a Ti6RhCu(100) slab (space group #139) (slab thickness = 10.6 Å) was studied in HISS, where its computed energy gap equals 0.00 eV.
Within GAM, Ag2HgI4 (space group #121) is found to have a computed energy gap of 1.48 eV. Experimentally, Ag2HgI4 (I-4) has a band gap of 2.45 eV (nanostructure, diffuse reflectance).
Within rVV10, a 2D sheet of Cu2TeBr6 (space group #148) (1L) is found to have a computed energy gap of 1.07 eV.
Within HSE06, a SrW2O6(010) slab (space group #12) (slab thickness = 4.4 Å) is found to have a computed energy gap of 3.76 eV.
Sc3PdO (space group Cmcm) was studied in optPBE-vdW, where its computed energy gap equals 0.00 eV.
Cr2TeO6 (space group P42/mnm) was studied in HSE03, where its computed energy gap equals 2.87 eV.
CsZnAgS2 (space group #67) was studied in HSE06, where its computed energy gap equals 3.23 eV. In the lab, it shows a band gap of 2.12 eV (UV-vis diffuse reflectance).
Mo4W2Si3 (space group C2) was studied in HSE06, where its computed energy gap equals 0.00 eV.
A (0001)-oriented slab of Pd3Cu (ca. 9 Å thick, outermost copper exchanged for gold) was studied in PBEsol, where its computed energy gap equals 0.00 eV.
The (001) surface of Ta2AlO6 (space group P42/mnm) (8.9 Å film) was studied in HSE06 (remark: doubtful: a missing or small moment may come from starting with too little spin, or none), where its computed energy gap equals 0.00 eV.
Ti4CrN4 (space group #87) was studied in PBEsol+DMFT, where its computed energy gap equals 0.00 eV.
a VW2Cr3(110) slab (space group #123) (slab thickness = 8.4 Å) was studied in HISS, where its computed energy gap equals 0.00 eV.
a NbVB(100) slab (space group #139) (slab thickness = 6.6 Å) was studied in optB88-vdW, where its computed energy gap equals 0.00 eV.
La3Pd2NiSn3 (space group P-62m) was studied in optPBE-vdW, where its computed energy gap equals 0.00 eV.
Ti4CdAg (space group #59) was studied in EV93, where its computed energy gap equals 0.00 eV.
Within HSE06, a Ni3AuSn6(11-20) slab (space group #166) (slab thickness = 4.3 Å) is found to have a computed energy gap of 0.00 eV.